Simulation summary

When monoclinic S6 Sn1 Ta1 Zr1 (Cm, #8) is calculated with HSE06 (remark: doubtful: it includes the strain energy of another functional's geometry), the E_f is -1.05 eV/atom.

When rhombohedral Li5 Na1 O6 (R32, #155) is calculated with vdW-DF (remark: doubtful: it includes the strain energy of another functional's geometry), the E_f is -1.55 eV/atom.

When Sc2TiAs3 (I4/mmm) is calculated with PBEsol, the E_f is -1.22 eV/atom.

When Ni7Al (I4/mmm) is calculated with LDA (remark: doubtful: it includes the strain energy of another functional's geometry), the E_f is -0.23 eV/atom.

We ran RPA@r²SCAN on LaAgZn2 (Fm-3m) and found that its E_f is -0.26 eV/atom.

When tetragonal Sn4 Te5 Zn1 (I4/mmm, #139) is calculated with PBEsol, the E_f is -0.23 eV/atom.

We ran PBEsol on trigonal Al1 As1 B5 P5 (P3m1, #156) and found that its E_f is -0.23 eV/atom.

We ran MS-B86bl on Ti3GaC (Pm-3m) and found that its E_f is -0.67 eV/atom.

We ran vdW-DF on orthorhombic N1 Y2 Zn1 (Cmcm, #63) (remark: doubtful: it includes the strain energy of another functional's geometry) and found that its E_f is -1.14 eV/atom.

When FeCo5Au2N2 (I4/mmm) is calculated with LDA (remark: doubtful: it includes the strain energy of another functional's geometry), the E_f is -0.19 eV/atom.

When Ho5Eu3Rh2Cd2 (F-43m) is calculated with PBE+U, the E_f is -0.34 eV/atom.

When tetragonal Al2 Fe1 Ni1 (P4/mmm, #123) is calculated with RPA@PBEsol (remark: doubtful: it includes the strain energy of another functional's geometry), the E_f is -0.45 eV/atom. Experimentally, AlFe0.5Ni0.5 (alloy, Pm-3m) has a formation enthalpy of -89 kJ/mol (high-temperature direct synthesis calorimetry).

We ran SCAN+rVV10 on monoclinic Ir10 Nb1 Ta1 (C2/m, #12) and found that its E_f is -0.46 eV/atom.

We ran rev-vdW-DF2 on monoclinic Ge1 S1 Se9 Ti4 (Cm, #8) and found that its E_f is -0.97 eV/atom.

We ran AM05 on K2PdSe2 (Immm) (remark: doubtful: it includes the strain energy of another functional's geometry) and found that its E_f is -0.94 eV/atom.

When Sc2Y2GaSb5 (R-3m) is calculated with PBEsol, the E_f is -0.78 eV/atom.

When Zn3HgSe2Te2 (Amm2) is calculated with LDA (remark: doubtful: it includes the strain energy of another functional's geometry), the E_f is -0.39 eV/atom.

We ran MACE-MPA-0 (machine-learned potential) on trigonal Al3 Mg3 O14 Si2 Ta1 (P321, #150) and found that its E_f is -2.96 eV/atom.

We ran PBEsol on ThSi2-type yttrium disilicide (I41/amd, #141) and found that its E_f is -0.63 eV/atom.

We ran vdW-DF-cx on tetragonal Co3 Hf2 Zr1 (P4/mmm, #123) (remark: doubtful: it includes the strain energy of another functional's geometry) and found that its E_f is -0.38 eV/atom.

When tetragonal Ca1 Cu1 Ga2 Pd1 (I-4m2, #119) is calculated with LDA (remark: doubtful: it includes the strain energy of another functional's geometry), the E_f is -0.51 eV/atom.

We ran MACE-MPA-0 (machine-learned potential) on tetragonal C1 Cr1 Hf4 N4 (I4mm, #107) and found that its E_f is -1.41 eV/atom.

When tetragonal Ag1 Al1 Na1 S4 Tl1 (I-4, #82) is calculated with HSE06, the E_f is -0.75 eV/atom.

When rhombohedral C2 Cr2 N3 V3 (R3m, #160) is calculated with r²SCAN (remark: doubtful: it includes the strain energy of another functional's geometry), the E_f is -0.74 eV/atom.